Calculated properties

According to PBEsol, Ca2Ge (P63/mmc) (at 4 GPa) has a lattice parameter a of 4.964 Å, a cell length c of 6.645 Å, a density of 3.578 g cm⁻³, a ⟨dNN⟩ of 3.015 Å, a minimum first-shell distance around Ca of 2.866 Å and a longest Ca–neighbour distance in the first coordination sphere of 3.322 Å.
According to PBE, CdMgO3Zn (Imm2) has a lattice parameter a of 3.373 Å, a unit-cell edge length b of 3.384 Å, a cell length c of 14.43 Å, a density of 5.045 g cm⁻³ and a ⟨dNN⟩ of 2.040 Å.
According to PBE, La2PbTiO6 (R-3) (+2.4% biaxial strain in the (0001) plane) has a lattice parameter a of 6.276 Å, a cell length c of 14.04 Å, a density of 6.540 g cm⁻³, a ⟨dNN⟩ of 2.154 Å, a minimum first-shell distance around Pb of 2.591 Å and a longest Pb–neighbour distance in the first coordination sphere of 2.591 Å.
According to PBEsol, BiLa2Sb3 (Aem2) has a lattice parameter a of 17.98 Å, a unit-cell edge length b of 6.383 Å, a cell length c of 6.270 Å, a density of 7.866 g cm⁻³, a ⟨dNN⟩ of 3.098 Å and a minimum first-shell distance around La of 3.218 Å.
At the PBE level, C3HfTi2 (C2/m) (under uniaxial strain of -2% in the [100] direction) shows a lattice parameter a of 10.22 Å, a unit-cell edge length b of 3.169 Å, a cell length c of 8.905 Å, a density of 7.856 g cm⁻³, a ⟨dNN⟩ of 2.182 Å and a minimum first-shell distance around Ti of 2.144 Å.
At the PBE level, Fe2LaP2 (I4/mmm) (biaxially strained by +1.6% in the (001) plane) shows a lattice parameter a of 3.878 Å, a cell length c of 10.67 Å, a density of 6.468 g cm⁻³, a ⟨dNN⟩ of 2.408 Å, a minimum first-shell distance around La of 3.170 Å and a longest La–neighbour distance in the first coordination sphere of 3.298 Å. In experiments on unstrained Fe2LaP2 (I4/mmm), a = 3.838, c = 11.006 Å (295 K).
According to PBE+U, CaFe2Ge2O8 (P-3) has a lattice parameter a of 5.424 Å and a cell length c of 7.703 Å.
At the PBE level, In3Li2PbSn2 (Pmmm) (biaxially strained by +1.5% in the (001) plane) shows a lattice parameter a of 4.601 Å, a unit-cell edge length b of 4.787 Å, a cell length c of 9.153 Å, a density of 6.613 g cm⁻³, a ⟨dNN⟩ of 3.223 Å and a minimum first-shell distance around Pb of 3.308 Å.
At the PBEsol level, O8PbSi2W (Imm2) (at 5 GPa) shows a lattice parameter a of 6.197 Å, a unit-cell edge length b of 6.433 Å, a cell length c of 6.104 Å, a density of 7.851 g cm⁻³, a ⟨dNN⟩ of 1.815 Å and an average of the 6 shortest interatomic distances from the W site of 1.980 Å.
At the PBE+U level, Co3Mn9O16 (P-4m2) shows a lattice parameter a of 6.244 Å and a cell length c of 8.087 Å.
At the PBEsol level, C2InMgMn6 (Fm-3m) (FM state) shows a lattice parameter a of 7.697 Å, a density of 7.178 g cm⁻³ and a ⟨dNN⟩ of 2.084 Å.
According to PBEsol, EuTe (Fm-3m) (under uniaxial strain of -2% in the [111] direction) has a lattice parameter a of 6.359 Å, a density of 7.224 g cm⁻³, a ⟨dNN⟩ of 3.180 Å, a minimum first-shell distance around Eu of 3.180 Å, a longest Eu–neighbour distance in the first coordination sphere of 3.180 Å and an average strain perpendicular to the loading direction of 0.667 %. Experimentally, unstrained EuTe (Fm-3m) has a density of 6.48 g/cm³. Experimentally, unstrained EuTe (rock salt, Fm-3m) has a = 6.598 Å (bulk).
According to r²SCAN, N3V2W (P-62c) has a lattice parameter a of 4.828 Å, a cell length c of 5.419 Å, a density of 9.949 g cm⁻³ and a ⟨dNN⟩ of 2.098 Å.
At the PBEsol level, LiMnAs (P4/nmm) shows a lattice parameter a of 4.074 Å, a cell length c of 6.070 Å, a density of 4.510 g cm⁻³ and a ⟨dNN⟩ of 2.518 Å. Experiment gives it a = 4.263, c = 6.179 Å (neutron powder diffraction) and a density of 4.02 g/cm³ (LiMnP type, measured density).
According to PBE, Fe4Sn4Ta5 (I4/m) has a lattice parameter a of 10.41 Å and a cell length c of 4.303 Å.
At the PBEsol level, beta-K2SO4-type Ba2O4Si shows a lattice parameter a of 7.488 Å, a unit-cell edge length b of 5.768 Å, a cell length c of 10.22 Å, a density of 5.519 g cm⁻³, a ⟨dNN⟩ of 1.930 Å and a minimum first-shell distance around Ba of 2.622 Å. Experimentally, Ba2O4Si (Pnma) has a = 7.513, b = 5.772, c = 10.225 Å (diffraction, on the paper's own axes) and a density of 5.4 g/cm³.
At the PBE level, ilmenite NaBiO3 (R-3) shows a lattice parameter a of 5.673 Å, a cell length c of 16.28 Å, a density of 6.146 g cm⁻³ and a ⟨dNN⟩ of 2.182 Å. When it is measured, a = 5.567, c = 15.989 Å (ilmenite, powder neutron diffraction) and the density is 6.5 g/cm³ (given as relative density).
At the PBE+U level, InMnO4Sr (Pnma) shows a lattice parameter a of 7.633 Å, a unit-cell edge length b of 5.824 Å and a cell length c of 10.17 Å.
According to PBE, CuN2Si (Pna21) (at 2.5 GPa) has a lattice parameter a of 5.149 Å, a unit-cell edge length b of 6.297 Å, a cell length c of 5.040 Å, a density of 4.862 g cm⁻³, a ⟨dNN⟩ of 1.814 Å and an average of the 4 shortest interatomic distances from the Cu site of 2.037 Å.
According to PBE, GeMnZn (P21/m) has a lattice parameter a of 5.661 Å, a unit-cell edge length b of 3.597 Å, a cell length c of 8.448 Å and a lattice angle β of the conventional cell of 90.10 °.
At the PBE level, Dy2Fe3V10 (P4/mbm) shows a lattice parameter a of 8.204 Å and a cell length c of 7.033 Å.
According to PBE, ordered Hf0.5Ti0.5Si0.5Ge0.5 (Pmma) has a lattice parameter a of 7.636 Å, a unit-cell edge length b of 3.811 Å, a cell length c of 4.670 Å, a density of 7.992 g cm⁻³ and a ⟨dNN⟩ of 2.699 Å.
According to PBE, Al2BSb4Sc (P3m1) has a lattice parameter a of 4.215 Å, a cell length c of 14.79 Å, a density of 4.354 g cm⁻³ and a ⟨dNN⟩ of 2.566 Å.
At the PBE level, Al3Ba5Cr2Sn (P-6m2) shows a lattice parameter a of 6.298 Å and a cell length c of 10.79 Å.
According to rev-vdW-DF2, MoTaTe4 (P-6m2) has a lattice parameter a of 3.607 Å, a cell length c of 13.90 Å, a density of 8.351 g cm⁻³ and a ⟨dNN⟩ of 2.768 Å.
At the r²SCAN level, TaNbAs2 (Imm2) shows a lattice parameter a of 3.441 Å, a unit-cell edge length b of 3.458 Å, a cell length c of 11.75 Å, a density of 10.06 g cm⁻³, a ⟨dNN⟩ of 2.617 Å and a minimum first-shell distance around As of 2.616 Å.
At the PBEsol level, LaAsP2 (C2/m) (-1.5% biaxial strain in the (010) plane) shows a lattice parameter a of 8.945 Å, a unit-cell edge length b of 7.404 Å, a cell length c of 5.304 Å, a density of 5.642 g cm⁻³, a ⟨dNN⟩ of 2.481 Å and a minimum first-shell distance around P of 2.256 Å.
According to r²SCAN, Ta6NbC7 (R-3m) (at 3 GPa) has a lattice parameter a of 3.152 Å, a cell length c of 54.03 Å, a density of 13.53 g cm⁻³, a ⟨dNN⟩ of 2.225 Å, a minimum first-shell distance around C of 2.215 Å and a longest C–neighbour distance in the first coordination sphere of 2.240 Å.
According to PBE+U, Mn2Na5Ni5O12 (C2) has a lattice parameter a of 5.222 Å, a unit-cell edge length b of 9.255 Å, a cell length c of 10.19 Å and a lattice angle β of the conventional cell of 97.70 °.
At the LDA level, InN5Sc3Y (Cm) (under uniaxial strain of +3.6% in the [010] direction) shows a lattice parameter a of 10.54 Å, a unit-cell edge length b of 3.345 Å, a cell length c of 7.848 Å, a density of 5.622 g cm⁻³, a ⟨dNN⟩ of 2.206 Å and a minimum first-shell distance around In of 2.294 Å.
At the PBE level, 24R-CSi shows a lattice parameter a of 3.094 Å, a cell length c of 60.70 Å, a density of 3.175 g cm⁻³, a ⟨dNN⟩ of 1.895 Å and a closest interatomic contact involving silicon of 1.894 Å. Measurements on it find a = 3.073, c = 52.78 Å (21R (ccchcch stacking), hexagonal axes). Measurements on CSi (4H, P63mc) find a density of 3.16 g/cm³.
At the PBEsol level, Cu4LaPd (R3m) (at 9 GPa) shows a lattice parameter a of 4.879 Å, a cell length c of 12.69 Å, a density of 9.511 g cm⁻³, a ⟨dNN⟩ of 2.570 Å, a minimum first-shell distance around La of 2.862 Å and a longest La–neighbour distance in the first coordination sphere of 3.086 Å.